Task: estimate the HLE17 result for scheelite NbYO<sub>4</sub>.
Answer: theoretical band-gap energy 4.0 eV
Experiment gives NbYO4 (monoclinic fergusonite, C2/c) a band gap of 4.55 eV (powder, UV-vis diffuse reflectance).

Task: estimate the MS-B86bl result for Pt<sub>3</sub>Ir<sub>6</sub>ZrHf<sub>2</sub> (C2/m, #12) (-0.75% biaxial strain in the (001) plane).
Answer: V/N 15 Å^3/atom

Q: What does HSE06 hybrid DFT give for ordered In<sub>0.875</sub>Al<sub>0.125</sub> (P-6m2, #187)?
A: The theoretical band-gap energy is 0.0 eV.

Q: What does DFT (PBEsol) give for NbNi<sub>2</sub>PO<sub>7</sub> (Cm, #8) (remark: not the ground state)?
A: The bulk modulus B<sub>0</sub> is 127 GPa.

Q: What does r2SCAN meta-GGA give for Ir<sub>2</sub>Mo<sub>5</sub>Ti (P-4m2, #115)?
A: The ρ<sub>calc</sub> is 12.36 g/cm³, the mean NN distance is 2.535 Å, the cell parameter a is 4.980 Å, the c-axis length is 4.940 Å and the mean Ti-site bond distance (CN = 14) is 2.882 Å.

Q: What does r2SCAN meta-GGA give for InCu<sub>2</sub>Rh (P4/mmm, #123) (-1.2% uniaxial strain along [001])?
A: The average strain perpendicular to the loading direction is 0.399 %.

Q: What does HSE06 hybrid DFT give for YHfB4 (P6/mmm) (1 + 1 superlattice)?
A: The V/N is 11 Å^3/atom.

Q: What does DFT (PBEsol) give for SnOsNbLi (F-43m, #216)?
A: The bulk modulus B<sub>0</sub> is 181 GPa.

Task: estimate the GLLB-SC result for Bi<sub>2</sub>Ca<sub>2</sub>Sr<sub>2</sub>S (I4/mmm, #139).
Answer: theoretical band-gap energy 1.8 eV

Q: What does HSE06 hybrid DFT give for Au2Tl2I3Br5 (P1) (+1.5% biaxial strain in the (001) plane)?
A: The theoretical direct band gap is 1.328 eV.

Q: What does DFT (PBEsol) give for MoGaO<sub>4</sub>F (P4/nmm, #129) (at 8 GPa) (remark: without LO-TO splitting)?
A: The highest optical phonon frequency at Γ is 1017 cm^-1.

Q: What does r2SCAN+SOC give for InAu<sub>2</sub> (Cmc2<sub>1</sub>, #36)?
A: The V/N is 20 Å^3/atom.

Q: What does DFT (PBEsol) give for AlGa3CO4 (Cc)?
A: The m<sub>e</sub>* is 0.30 m_e.

Q: What does PET-OMat-S (machine-learned potential) give for AuMo<sub>2</sub> (Fmmm, #69)?
A: The V/N is 16 Å^3/atom.

Q: What does DFT (PBEsol) give for CsNa2BiBr6 (R3)?
A: The V/N is 35 Å^3/atom.

Task: estimate the DFT (PBEsol) result for Au<sub>2</sub>CaGe<sub>2</sub> (I4/mmm, #139).
Answer: V/N 20 Å^3/atom
In experiments on it, the volume is 20.08 Å³/atom (diffraction).